tetragonal CrRb₂F₅ (#123) (+3% isotropic strain within the (001) plane) was studied in LDA, where its magnetic moment per atom equals 0.0 μB/atom.
monoclinic HgTlCsS₂ (#13) was studied in PET-OMAD-S (machine-learned potential), where its formation energy equals -0.6 eV atom⁻¹.
alpha-PbO2-type germania was studied in MACE-MPA-0+D3(BJ) (machine-learned potential), where its average volume per atom equals 9 Å3/atom. In the lab, GeO2 (P42/mnm) shows a volume of 9.21 Å³/atom (diffraction).
Within PET-MAD-S 1.6 (machine-learned potential), monoclinic Sn₃CdPb₂Se₆ (#12) is found to have an average volume per atom of 28 Å3/atom.
trigonal ordered WS₁.₂₅Se₀.₇₅ (#156) (P = 1.5 GPa) was studied in rVV10, where its average volume per atom equals 19 Å3/atom.
monoclinic In₂CdCu₂Se₃S₂ (#8) was studied in HSE06, where its calculated Eg^dir equals 0.956 eV and its hole conductivity effective mass (directional harmonic mean) equals 0.374 m_e.
Within HSE06+D3, 3R-molybdenum disulphide is found to have an average volume per atom of 18 Å3/atom. As measured, it has a volume of 17.68 Å³/atom (diffraction).
fergusonite LuNbO4 (C2/c) (+1% biaxial strain in the (001) plane) was studied in HSE06, where its average volume per atom equals 12 Å3/atom.